* Al$_3$Pd$_2$Hf$_3$ [P$\bar{6}$2m], uniaxial strain ε = -1% along [1$\bar{1}$00]: DFT-HSE06 calculated VBM–CBM gap 0.00 eV
* RhCa$_8$ [Fm$\bar{3}$m]: vdW-DF-cx volume 37.3 Å³/atom
* PtPdV$_6$ [Pm$\bar{3}$]: OFR2 ΔE$_f$ -0.30 eV per atom
* Sn$_2$AgAu$_2$Ni$_3$ [Amm2]: DFT-r2SCAN DOS near E$_F$ (about ±0.2 eV) 0.575 states/eV per atom
* Al$_3$GaSc$_3$N$_7$ [R3m]: DFT-r2SCAN volume 9.8 Å³/atom
* body-centered cubic Rh: DFT-PBEsol volume 13.9 Å³/atom; vs experimental value: Rh (Fm-3m): volume 13.75 Å³/atom (diffraction)
* ZrSiS$_4$ [I4$_1$/a]: DFT-r2SCAN volume 18.9 Å³/atom
* Ti2WSe6 [C2/m]: r2SCAN+rVV10 mean bond length between the W site and its 6 nearest neighbours 2.552 Å
* cubic TaKO$_3$: WC volume 12.7 Å³/atom; vs experimental value: volume 12.69 Å³/atom (298 K, diffraction)
* GaIn$_3$Se$_3$S [Cm], (100)-plane biaxial strain: +2%, cell clamped out of plane: HSE06+D3 calculated VBM–CBM gap 1.13 eV
* Pt$_2$HfSe$_4$Te$_2$ [Cm], (001)-plane biaxial strain: +2%, cell clamped out of plane: SCAN+rVV10 calculated smallest direct gap 0.587 eV
* PtHfS$_3$Te [P3m1]: DFT-HSE06 calculated smallest direct gap 1.429 eV, median photon energy hν for optical transitions 3.546 eV
* Zn2HfZrN4 [P2/m]: TASK (remark: doubtful) hole conductivity effective mass (directional harmonic mean) 0.572 m_0
* VIn$_2$F$_6$ [C2/m], spins antiparallel between neighbouring (010) planes: PBE0 calculated VBM–CBM gap 1.20 eV
* Ag$_3$PdLa$_4$ [Pmm2], (001)-plane biaxial strain: +1.5%, cell clamped out of plane: DFT-HSE06 DOS near E$_F$ (about ±0.2 eV) 0.757 states/eV per atom, E$_{strained}$ − E$_{unstrained}$ 4.089 meV per atom, half-trace of the in-plane stress tensor (compression negative) 1.464 GPa
* Mo$_5$AlTi [Fmm2], at 1.5 GPa: DFT-r2SCAN maximum first-shell Mo–neighbour separation r$_{max}$ 2.737 Å, ΔV/V$_0$ -0.675 %